DFT results

PET-MAD-S 1.6 (machine-learned potential) gives tetragonal Ca-Pd-Au-Ag compound CaPdAuAg (No. 119) a cell volume per atom of 18.8 Å³ per atom. r2SCAN meta-GGA gives orthorhombic ordered Sn0.25Ge0.75O2 (No. 71) a cell volume per atom of 10.0 Å³ per atom. PET-OMAD-S (machine-learned potential) predicts that trigonal Al2NP (No. 156) (+0.5% isotropic strain within the (0001) plane) has a cell volume per atom of 15.0 Å³ per atom. HSE06 hybrid DFT gives tetragonal Ni-Cu-Sn compound NiCuSn4 (No. 123) a cell volume per atom of 21.2 Å³ per atom. DFT-LDA gives monoclinic InGeS3 (No. 12) (-1% isotropic strain within the (001) plane) a cell volume per atom of 21.3 Å³ per atom. BEEF-vdW gives Mg2SiS4 (Fd-3m) a cell volume per atom of 19.1 Å³ per atom. MACE-MPA-0+D3(BJ) (machine-learned potential) gives tetragonal Cd2Rb2F4BrCl (No. 107) (at 1 gigapascals) a cell volume per atom of 23.6 Å³ per atom. r2SCAN meta-GGA gives NbAgCo3Ni (R3m) (remark: doubtful) a cell volume per atom of 12.8 Å³ per atom. r2SCAN meta-GGA gives monoclinic HgNa2SiS3Se (No. 8) a cell volume per atom of 23.4 Å³ per atom. rVV10 predicts that W3Se2Te4 (P-6m2) (-1.6% uniaxial strain along [0001]) has a cell volume per atom of 25.1 Å³ per atom. BEEF-vdW predicts that cubic Ti-Pt-Zn-In compound TiPtZnIn (No. 216) has a cell volume per atom of 17.2 Å³ per atom. HSE06 hybrid DFT predicts that tetragonal LuGa2Ge2 (lutetium gallium germanide) (No. 139) has a cell volume per atom of 20.3 Å³ per atom. PET-OMat-S+D3(BJ) (machine-learned potential) predicts that 3R-MoSSe (R3m) has a cell volume per atom of 18.5 Å³ per atom. r2SCAN meta-GGA gives BC8 Si (at 6 gigapascals) a cell volume per atom of 17.3 Å³ per atom. Experiment gives Si (Ia-3) at ambient pressure a volume of 18.26 Å³/atom (diffraction). DFT (PBEsol) predicts that AlBAs2 (P-4m2) (-1% biaxial strain in the (001) plane) has a cell volume per atom of 17.8 Å³ per atom. r²SCAN+SOC gives orthorhombic ordered Hf0.5Ti0.5Si (No. 38) a cell volume per atom of 15.9 Å³ per atom. DFT (PBEsol) gives hexagonal AuTi4AsN2 (No. 187) a cell volume per atom of 12.8 Å³ per atom. DFT (PBEsol) predicts that monoclinic BaSrCdSb2 (barium strontium cadmium antimonide) (No. 8) has a cell volume per atom of 34.7 Å³ per atom. r2SCAN meta-GGA gives tetragonal ordered Ge0.75Sn0.25Te (No. 121) (remark: doubtful: it relaxed to a cell whose proportions differ from the given one's by over 8%) a cell volume per atom of 31.9 Å³ per atom. DFT (PBEsol) predicts that monoclinic CdPbCaO2ICl (No. 8) has a cell volume per atom of 22.5 Å³ per atom. r2SCAN meta-GGA predicts that cubic Pb2AlNbO6 (lead aluminum niobium oxide) (No. 225) has a cell volume per atom of 12.1 Å³ per atom. HSE06 hybrid DFT gives tetragonal HgTl2SiSe4 (No. 121) a cell volume per atom of 28.1 Å³ per atom. rMS-RPBEl predicts that cubic Sc-Cu-In compound ScCu4In (No. 216) has a cell volume per atom of 14.5 Å³ per atom. HSEsol gives hexagonal Cu-In compound CuIn (No. 191) a cell volume per atom of 18.0 Å³ per atom. HISS+SOC predicts that tetragonal Lu-Sc-Zn-In compound LuScZnIn (No. 139) has a cell volume per atom of 21.7 Å³ per atom. r2SCAN meta-GGA predicts that InAl4P3N2 (R3m) has a cell volume per atom of 17.1 Å³ per atom. DFT (PBEsol) gives rhombohedral RaSrSe2 (radium strontium selenide) (No. 166) a cell volume per atom of 33.9 Å³ per atom. MS-B86bl predicts that ScRhNi2 (P4/mmm) has a cell volume per atom of 13.4 Å³ per atom. r2SCAN meta-GGA gives monoclinic AlIn2PAs2 (No. 8) a cell volume per atom of 25.5 Å³ per atom. optPBE-vdW predicts that CsAlTe2 (C2/c) has a cell volume per atom of 42.0 Å³ per atom. B1WC predicts that kesterite CdCu2GeSe4 (No. 82) has a cell volume per atom of 22.6 Å³ per atom. HSE06 hybrid DFT gives Sc3PtGa5 (P-62m) a cell volume per atom of 17.5 Å³ per atom.